Compound; Symmetry; System; experimental value; Method; Remark; Result
BeSe; P4/nmm; -0.5% uniaxial strain along [100]; unstrained BeSe (sphalerite, F-43m): density 4.315 g/cm³; HSE06+D3; -; "lattice constant c 5.763 Å; density ρ 3.928 g cm⁻³; mean nearest-neighbour distance 2.238 Å; minimum distance from Be to its nearest neighbors 2.238 Å; longest Be bond length in the first coordination shell 2.243 Å; average transverse strain 0.086 %"
CsBe4P3; P4/mmm, #123; +2% uniaxial strain parallel to [100]; -; r²SCAN; -; "lattice constant c 10.06 Å; density ρ 3.133 g cm⁻³; mean nearest-neighbour distance 2.368 Å; minimum distance from Be to its nearest neighbors 2.159 Å; longest Be bond length in the first coordination shell 2.802 Å; average transverse strain -0.264 %"
SnS; P3m1, #156; -; -; r²SCAN+rVV10; doubtful: two programs disagree under rev-vdW-DF2; lattice constant c 4.535 Å
MoO3; P63, #173; (10-10) in-plane biaxial strain of +2.4%; unstrained MoO3 (Pnma): density 4.696 g/cm³ (299 K); r²SCAN; -; "lattice constant c 4.740 Å; density ρ 4.718 g cm⁻³; mean nearest-neighbour distance 1.755 Å; minimum distance from Mo to its nearest neighbors 1.752 Å; longest Mo bond length in the first coordination shell 1.759 Å; out-of-plane strain normal to (10-10) -1.084 %"
GeInSbSe; P3m1, #156; -; -; r²SCAN+D3(BJ); doubtful: two programs disagree under rev-vdW-DF2; lattice constant c 8.238 Å
LaAuCuGa; R3m, #160; -; -; r²SCAN; doubtful: two programs disagree under PBEsol; lattice constant c 15.17 Å
beta-Si3N4; P63/m, #176; -1.5% uniaxial strain parallel to [11-20]; unstrained Si3N4 (β, P63/m): a = 7.608, c = 2.911 Å, density 3.1 g/cm³ (ceramic, hot-pressed); r²SCAN; -; "lattice constant c 2.911 Å; density ρ 3.223 g cm⁻³; mean nearest-neighbour distance 1.726 Å; minimum distance from N to its nearest neighbors 1.722 Å; longest N bond length in the first coordination shell 1.738 Å; average transverse strain 0.407 %"
GaAl2NP2; P3m1; -1% biaxial strain in the (0001) plane; -; HSE; doubtful: the cell may not be fully relaxed; "lattice constant c 9.050 Å; out-of-plane strain normal to (0001) 0.510 %"
CsYHgF6; P312; +2% uniaxial strain along [0001]; -; r²SCAN; doubtful: two programs disagree under PBEsol; lattice constant c 6.304 Å
RuSn2; I4/mcm, #140; (100) in-plane biaxial strain of -1.6%; unstrained RuSn2 (I4/mcm): a = 6.389, c = 5.693 Å (diffraction); r²SCAN; -; "lattice constant c 5.675 Å; density ρ 9.772 g cm⁻³; mean nearest-neighbour distance 2.765 Å; minimum distance from Sn to its nearest neighbors 2.765 Å; longest Sn bond length in the first coordination shell 3.539 Å; out-of-plane strain normal to (100) 1.200 %"
Zn2OS; I-42d, #122; (100) in-plane biaxial strain of -1.2%; -; r²SCAN; -; "lattice constant c 9.803 Å; density ρ 4.900 g cm⁻³; mean nearest-neighbour distance 2.075 Å; minimum distance from S to its nearest neighbors 2.309 Å; longest S bond length in the first coordination shell 2.313 Å; out-of-plane strain normal to (100) 1.645 %"
β-InSe; P63/mmc; +1% uniaxial strain along [11-20]; "unstrained InSe (P63/mmc): a = 4.005, c = 16.64 Å; unstrained InSe (hexagonal, P63/mmc): density 5.55 g/cm³"; r²SCAN+D3(BJ); -; "lattice constant c 16.91 Å; density ρ 5.397 g cm⁻³; mean nearest-neighbour distance 2.643 Å; minimum distance from Se to its nearest neighbors 2.643 Å; longest Se bond length in the first coordination shell 2.648 Å; average transverse strain -0.276 %"
CuAgB2S4; I-4, #82; (100) in-plane biaxial strain of -1.2%; -; HSE; -; "lattice constant c 8.691 Å; density ρ 4.441 g cm⁻³; mean nearest-neighbour distance 2.052 Å; minimum distance from S to its nearest neighbors 1.926 Å; longest S bond length in the first coordination shell 1.954 Å; out-of-plane strain normal to (100) 1.235 %"
CaPdAlSi2; I-4m2; +3.6% biaxial strain in the (100) plane; -; r²SCAN; -; "lattice constant c 10.91 Å; density ρ 4.149 g cm⁻³; mean nearest-neighbour distance 2.602 Å; minimum distance from Ca to its nearest neighbors 3.137 Å; longest Ca bond length in the first coordination shell 3.475 Å; out-of-plane strain normal to (100) -2.379 %"
NaLiTiTeO6; R3; -; -; r²SCAN; doubtful: two programs disagree under PBEsol; "lattice constant c 15.19 Å; average distance d_avg from Li to the 6 nearest atoms 2.356 Å"
MoGeO2; R-3m, #166; -1% uniaxial strain parallel to [11-20]; -; r²SCAN; -; "lattice constant c 20.77 Å; density ρ 7.108 g cm⁻³; mean nearest-neighbour distance 2.105 Å; minimum distance from O to its nearest neighbors 2.102 Å; longest O bond length in the first coordination shell 2.115 Å; average transverse strain 0.282 %"